Simulation summary

ScInSb2S6 [R3m, rhombohedral] | r²SCAN+rVV10 | mean atomic volume: 23.2 Å3/atom
Sc2Si [P-62m, hexagonal] | r²SCAN | mean atomic volume: 20.2 Å3/atom
TiRuTe [F-43m, cubic] | LDA | mean atomic volume: 18.2 Å3/atom
CsNaHgF6 [P3m1] | r²SCAN (remark: doubtful: two programs disagree under PBEsol) | mean atomic volume: 19.0 Å3/atom
In4BP4Sb [R3m, rhombohedral], at p = 3 GPa | HSE06 | mean atomic volume: 23.6 Å3/atom
YRh3Ga2 [P6/mmm] | r²SCAN | mean atomic volume: 16.8 Å3/atom
K2MgCdAs2 [P-4m2, tetragonal] | BEEF-vdW | mean atomic volume: 28.5 Å3/atom
FrRbCuAgTe2 [C2/m] | HSEsol | mean atomic volume: 33.7 Å3/atom
NbRu [Cmmm, orthorhombic] | MACE-MPA-0 (machine-learned potential) | mean atomic volume: 16.1 Å3/atom [measured: NbRu (P4/mmm): volume 15.21 Å³/atom (diffraction)]
FePd3 [I4/mmm, tetragonal] | PBEsol | mean atomic volume: 14.0 Å3/atom
Mg2AuCu [Fm-3m, cubic] | r²SCAN+SOC | mean atomic volume: 16.2 Å3/atom
Ti3TaAl2C2 [P3m1, trigonal] | PET-MAD-S 1.6 (machine-learned potential) | mean atomic volume: 13.9 Å3/atom